When K3CdB5O10 (P21/c) is calculated with SCAN, the volume is 14 Å³ per atom. Measurements on K3CdB5O10 (P21/c) find a volume of 13.75 Å³/atom (296 K, diffraction).